Computed values

* MgPb2Zn3Te6 (space group P3m1, #156), at the lattice parameters of MgHg2Zn3Te6: HSE calculated band gap 0.98 eV
* HfTiS3Se (space group Cm, #8): evGW@r²SCAN calculated smallest direct gap 1.439 eV
* K5H4Br (space group R-3m, #166): TPSS (remark: doubtful) hole mass (harmonic mean over directions) 2.041 m_e
* NbTa5Mo6 (space group Immm, #71), pressure: 9 GPa: r²SCAN longest distance from Nb to its first shell of neighbours 2.750 Å, change in volume -3.495 %
* Si6C5Sn (space group P3m1, #156), pressure: 0.5 GPa: r²SCAN+rVV10 change in volume -0.631 %
* WRh2 (space group I4/mmm, #139): GGA-PBEsol lowest optical phonon at the zone centre (negative if imaginary) 143.5 cm⁻¹
* GaAl3SbAs3 (space group P3m1, #156), +2.4% biaxial strain in (0001), no Poisson relaxation: r²SCAN calculated band gap 0.19 eV
* Ru2Al3 (space group I4/mmm, #139), +1.5% [100] uniaxial strain, lateral dimensions fixed: rSCAN (remark: doubtful: the average over energy may be far from the value at the Fermi level itself, and can even change the other way) density of states within about 0.2 eV of the Fermi level 0.232 states/eV per atom
* K2MnGeF6 (space group R-3, #148), ε_biax = +1% in the (0001) plane: HSE strain normal to the (0001) plane -1.104 %
* Ca3ZnO (space group Pm-3m), -2% biaxial strain in the (110) plane: BEEF-vdW volume 22.5 Å³ per atom
* NbAuGa (space group P6_3/mmc, #194): GGA-PBEsol bulk modulus 176 GPa
* Cu7Cd (space group Fm-3m, #225), -0.75% axial strain in the [001] direction: GGA-PBEsol volume 12.4 Å³ per atom
* Hg2CdSeTe2 (space group P3m1, #156): PBE0 calculated band gap 0.70 eV
* Hf4Se3S (space group C2, #5): PET-OMat-S (machine-learned potential) shear modulus (Hill average) 81.02 GPa, Young's modulus (Hill average) 203.3 GPa, Poisson's ratio (Hill average) 0.255, longitudinal speed of sound in a polycrystal 4.774 km/s, transverse speed of sound in a polycrystal 2.739 km/s, elastic Debye temperature 340.1 K
* Lu2Al3P3S3 (space group Pmm2, #25): PET-OMat-S (machine-learned potential) volume 25.4 Å³ per atom
* Bi2Ge2S7 (space group C2/m): r²SCAN volume 26.3 Å³ per atom
* C16H12S2 (space group P2_1, #4): r²SCAN+D3(BJ) (remark: doubtful: the cell isn't fully relaxed) volume 10.3 Å³ per atom [expt.: volume = 10.77 Å³/atom (300 K, diffraction)]
* MgSnSSe (space group P6_3mc, #186), at the lattice parameters of CdSnSSe: r²SCAN+SOC calculated smallest direct gap 1.860 eV
* Fe2NiSi (space group P4/mmm): DFT-LDA net moment 1.00 μB per atom [expt.: Fe2NiSi (inverse Heusler, Hg2CuTi type, F-43m): saturation moment per atom = 1.025 μB (SQUID magnetometry)]
* InSb (space group P-6m2, #187), at the lattice parameters of InBi: mBEEF density of states within about 0.2 eV of the Fermi level 0.549 states/eV per atom, mean Fermi velocity 9.907 10⁵ m/s
* TaCoSi (space group P42/mmc): TASK reflectance at 589 nm 48.79 %, refractive index at 589 nm 4.440, extinction coefficient at 589 nm 2.256, refractive index at 193 nm 1.937, extinction coefficient at 193 nm 2.461
* Ag2BiGaSe4 (space group P1), P1 order: GGA-PBEsol energy of formation -0.26 eV per atom
* Zn6Hg2S6TeSe (space group Imm2, #44), ε_biax = -0.8% in the (001) plane: HSE longest distance from Te to its first shell of neighbours 2.596 Å, strain normal to the (001) plane 0.989 %
* HfPdAgAl (space group F-43m, #216): GGA-PBEsol (remark: without LO-TO splitting) top optical phonon 227 cm⁻¹